orthorhombic Sr2CuO3 in Immm, ε_biax = +1% in the (010) plane | LDA | cell volume per atom 14.0 Å3/atom [measured: unstrained Sr2CuO3 (Immm): volume 14.54 Å³/atom (diffraction)]
monoclinic BeCdSe2 in Cm | r²SCAN | computed lowest direct bandgap 2.027 eV
AlN in F-43m, -1% uniaxial strain along [110] | CHGNet 0.3.0 (machine-learned potential) | cell volume per atom 10.6 Å3/atom [measured: unstrained AlN (P63mc): volume 10.43 Å³/atom (diffraction)]
BaCrSO in P21/m | HSE | cell volume per atom 20.1 Å3/atom
Sc4SbTe4 in C2/m | N12 | cell volume per atom 26.0 Å3/atom
rhombohedral Na4BaP2 in R-3m | r2SCAN+SOC | directionally averaged hole effective mass (harmonic mean) 0.872 m_e
tetragonal Cs2KOBr in P4/mmm | SevenNet-l3i5 (machine-learned potential) | G_VRH 7.34 GPa | E_VRH 19.09 GPa | C11 28.95 GPa | C12 8.33 GPa | C13 8.82 GPa | C33 35.11 GPa
tetragonal GdSnN in P4/nmm, pressurized to 2 GPa | PBEsol+SOC | D(E) averaged from about 0.2 eV below to about 0.2 eV above E_F 0.478 states/eV per atom | maximum local spin moment 6.648 μB | highest atom-resolved orbital moment m_L in absolute value 0.010 μB
rhombohedral BaTiO3 in R3m, ε_biax = +1.6% in the (11-20) plane | GGA-PBEsol | softest optical mode frequency at q = 0 (negative if unstable) 147.7 cm⁻¹ | mean electronic dielectric constant ε_∞ 5.750 | isotropically averaged refractive index n(λ → ∞) 2.398 [measured: unstrained BaTiO3 (P4mm): electronic permittivity 5.76 (square of refractive index), refractive index 2.365 (at 546 nm)]
CdSbP in C2 | PET-MAD-S 1.6 (machine-learned potential) | cell volume per atom 27.1 Å3/atom
tetragonal Al4NPAs2 in P-42m | HSE12s | softest optical mode frequency at q = 0 (negative if unstable) 119.0 cm⁻¹
trigonal Mo2N in P-31m | rSCAN | D(E) averaged from about 0.2 eV below to about 0.2 eV above E_F 0.630 states/eV per atom
BiSb3SeTe5 in Cm | r2SCAN+SOC (remark: doubtful: it includes the strain energy of another functional's geometry) | enthalpy of formation -0.16 eV per atom
tetragonal CaMg2H6 in P4/mmm, ε_biax = +0.8% in the (110) plane | r2SCAN+D3(BJ)-ATM (remark: without LO-TO splitting) | highest phonon wavenumber at q = 0 (without LO–TO splitting) 1759 cm⁻¹
tetragonal BeNaAgSiSe4 in I-4 | PET-OMat-S (machine-learned potential) | G_VRH 13.09 GPa | E_VRH 35.71 GPa | C11 72.02 GPa | C12 37.29 GPa | C13 37.59 GPa | C33 43.72 GPa
tetragonal InGa2P3 in I-4m2, ε_biax = -1.2% in the (001) plane | PET-OMat-S (machine-learned potential) (remark: without LO-TO splitting) | highest phonon wavenumber at q = 0 (without LO–TO splitting) 353 cm⁻¹
W2Mo in Cmmm | GGA-PBEsol | D(E) averaged from about 0.2 eV below to about 0.2 eV above E_F 0.497 states/eV per atom | direction-averaged Drude plasma frequency 7.443 eV | ⟨ρλ⟩ (orientational average) 7.711 10⁻¹⁶ Ω m²
β-BaHfP2O8 | GGA-PBEsol | G_VRH 42.42 GPa | E_VRH 106.1 GPa | C11 169.7 GPa | C12 77.71 GPa | C13 30.68 GPa
Mg5SSeTe3 in R3m | RS-DDH+SOC | computed electronic band gap 2.70 eV
rhombohedral In3Al2P4Sb in R3m | GGA-PBEsol | C13 37.34 GPa | C33 127.6 GPa | C44 29.30 GPa | isotropic Poisson ratio (VRH) 0.285 | hardness (Vickers, empirical estimate) 5.055 GPa | aggregate compressional wave velocity V_P 5.104 km s⁻¹
tetragonal Cu2InGaS4 in I-4, ε_[110] = +1.5%, uniaxial | HSE (remark: without LO-TO splitting) | highest phonon wavenumber at q = 0 (without LO–TO splitting) 342 cm⁻¹
monoclinic Sr5Te2S2Se in C2/m | r²SCAN | mean electronic dielectric constant ε_∞ 4.851 | isotropically averaged refractive index n(λ → ∞) 2.203
tetragonal Cu2ZnGeTe4 in I-42m, ε_[100] = +1.5%, uniaxial | GGA-PBEsol (remark: without LO-TO splitting) | highest phonon wavenumber at q = 0 (without LO–TO splitting) 219 cm⁻¹
orthorhombic Nb3MoRu2 in Cmmm | HISS | computed electronic band gap 0.00 eV